First-principles data

Hf₃TiN₄ (Pmm2) by DFT-r2SCAN -> density of states within about 0.4 eV of the Fermi level 0.271 states/eV per atom
InGaN2 (Cm), neutral Ga interstitial, 36-atom cell, from the pure elements by DFT-PBE -> formation energy 5.30 eV
Y₂Al₄InGaN₈ (C2/m) by PET-OMat-S (machine-learned potential) -> shear modulus (Hill average) 108.8 GPa, Young's modulus (Hill average) 273.5 GPa, highest zone-centre vibration of the computed cell 660.1 cm⁻¹, energy of mixing from YAl2InN4 and YAl2GaN4 in the P2/m structure 5.658 meV/atom, Poisson's ratio (Hill average) 0.257, longitudinal speed of sound in a polycrystal 7.699 km/s
SiGe (Pm), neutral interstitial Li atom, 32-atom supercell, Si-rich conditions by SevenNet-l3i5 (machine-learned potential) -> formation energy -0.25 eV
Co₃InSnS₂ (R3̄m), Bi replacing Sn, 1 in every 4 substituted by DFT-PBE -> theoretical gap between filled and empty levels 0.000 eV
SnGe3 (Pmn21), Al substituting for Sn (site 1 of 2), 1 in 8 by DFT-PBEsol -> substitution energy 0.04 eV
BaAu₂ (P6/mmm), (112̄0) surface plane, d_slab = 12.0 Å by PET-OMat-S (machine-learned potential) -> surface energy 0.53 J/m²
Ti₂Ag (I4/mmm), (110) surface plane, d_slab = 8.1 Å by DFT-PBE (remark: doubtful: it includes the strain energy of another functional's geometry) -> surface energy 1.81 J/m²
Ba₃LaAs₂ (Immm), (100) surface plane, d_slab = 7.0 Å by DFT-PBEsol -> work function 2.44 eV
TiW (P2₁/m) by DFT (LDA) -> density of states within about 0.2 eV of the Fermi level 1.243 states/eV per atom, mean Fermi velocity 3.233 10⁵ m/s
rutile VO₂, (100) surface plane, d_slab = 11.4 Å by DFT (LDA) (remark: doubtful) -> density of states within about 0.2 eV of the Fermi level 0.672 states/eV per atom
Ge3SiO8 (C2), Al substituting for Ge (site 2 of 2), 1 in 6 by DFT-PBEsol -> substitution energy -0.89 eV
Mg₂SnSiN₄ (I4̄), (100) surface plane, d_slab = 7.1 Å by DFT-PBE -> work function 5.40 eV
rock salt AgCl (Fm3̄m), (001) surface plane, d_slab = 11.1 Å by PBE0@PBE -> theoretical band gap 3.36 eV; vs lab value: bulk AgCl (Fm-3m): band gap = 3.25 eV (4.2 K, optical absorption)
Co3O4 (Fd-3m), neutral H interstitial, 28-atom cell by AM05 (remark: doubtful) -> net spin moment of the cell 0.977 μB, largest spin moment on one atom 2.107 μB
VPtSe₂Te₂ (Cm), atomically thin sheet, 2 layers thick by PBE+D3(BJ) -> cleavage energy 0.68 J/m²
NbSi₂C₃ (P3m1), neutral C antisite on the Si site (site 1 of 2), 24-atom supercell by DFT-r2SCAN -> mean outward shift of the defect site's first shell of neighbours -0.208 Å, largest shift of a host atom 0.416 Å
NiMg (Pm3̄m), Ag replacing Ni, 1 in every 16 substituted by SevenNet-0 (machine-learned potential) -> substitution energy -0.11 eV
TiNbSi₄ (Amm2), (010) surface plane, d_slab = 3.5 Å by DFT-PBE -> work function 4.81 eV
beta-quartz GeO₂ (P6₂22) by WC (remark: doubtful: it includes the strain energy of another functional's geometry) -> formation energy -1.52 eV per atom; vs lab value: GeO2 (hexagonal, P3121): formation enthalpy = -558.35 kJ/mol, or -1.929 eV/atom (298 K)
Cu₃Se₂ (Cm), Li replacing Cu (7-fold site), 1 in every 18 substituted by DFT-PBEsol -> substitution energy -1.35 eV
TiNbRu₄Al₂ (R3̄m) by DFT-PBEsol (remark: without LO-TO splitting) -> highest zone-center phonon 323 cm⁻¹
β-TiCl3 (P63/mcm), neutral Ti vacancy, 24-atom cell by DFT (LDA) -> largest spin moment on one atom 0.000 μB
Ba₂ZrTiO₆ (P4/mmm) by revPBE (remark: doubtful: it includes the strain energy of another functional's geometry) -> formation energy -2.98 eV per atom